Calculated properties

Within r2SCAN, ScPtIn in P-62m is found to have a heat of formation of -1.03 eV per atom.

Within r2SCAN, Ir3ZnB2 in P6/mmm is found to have a heat of formation of -0.11 eV per atom.

Y5IrPt2As2 in Cmcm was studied in r2SCAN+rVV10, where its heat of formation equals -1.38 eV per atom.

Within PBE, Cr3Si-type Mo3Al is found to have a heat of formation of -0.23 eV per atom.

Within r2SCAN+rVV10, TlO(NO3) in Pcca is found to have a heat of formation of -0.47 eV per atom.

Au2Cd2Pb in I4/mmm was studied in r2SCAN, where its heat of formation equals -0.08 eV per atom.

Within r2SCAN+rVV10, CaPbCl6 in P312 is found to have a heat of formation of -1.59 eV per atom.

Within r2SCAN, BaPtP in P21/c is found to have a heat of formation of -1.25 eV per atom.

GeO (germanium monoxide) in Pca2_1 was studied in r2SCAN+D4, where its heat of formation equals -1.25 eV per atom. Measurements on GeO (phase not stated) find a formation enthalpy of -262 kJ/mol (298 K).

Ni2In3 in P-3m1 was studied in r2SCAN, where its heat of formation equals -0.22 eV per atom. Experimentally, it has a formation enthalpy of -103.6 kJ/mol (298.15 K, experimental value quoted from Schmid).

ThCuZnGe2 in I-4m2 was studied in r2SCAN, where its heat of formation equals -0.43 eV per atom.

palmierite-type strontium orthovanadate was studied in r2SCAN, where its heat of formation equals -3.14 eV per atom.

Ba2H2Te in I4/mmm was studied in r2SCAN, where its heat of formation equals -1.23 eV per atom.

LiSc2CCl2 in P-3m1 was studied in r2SCAN, where its heat of formation equals -1.61 eV per atom.

Within r2SCAN, UPt5 in F-43m is found to have a heat of formation of -0.62 eV per atom.

Within r2SCAN, ThTcRuP2 in I-4m2 is found to have a heat of formation of -1.06 eV per atom.

BaLa5Sb3 in I4/mmm was studied in PBE, where its heat of formation equals -0.89 eV per atom.

MnCoAl4 in F222 was studied in r2SCAN, where its heat of formation equals -0.25 eV per atom.

Within r2SCAN+rVV10, Ac2C2Te in C2/m is found to have a heat of formation of -0.94 eV per atom.

Within r2SCAN, CsCl-type YPd is found to have a heat of formation of -0.89 eV per atom. Measurements on YPd (phase not stated) find a formation enthalpy of -190 kJ/mol (298 K, high temperature calorimetry).

Bi2NF3 in C2 (NM calculation) was studied in r2SCAN+rVV10, where its heat of formation equals -1.54 eV per atom.

VNi2Pd4Pt3 in P4/mmm was studied in r2SCAN, where its heat of formation equals -0.21 eV per atom.

Within r2SCAN, Na5Lu6AuS12 in C2 is found to have a heat of formation of -1.98 eV per atom.

Within r2SCAN, CoCuGa in P4mm is found to have a heat of formation of -0.08 eV per atom.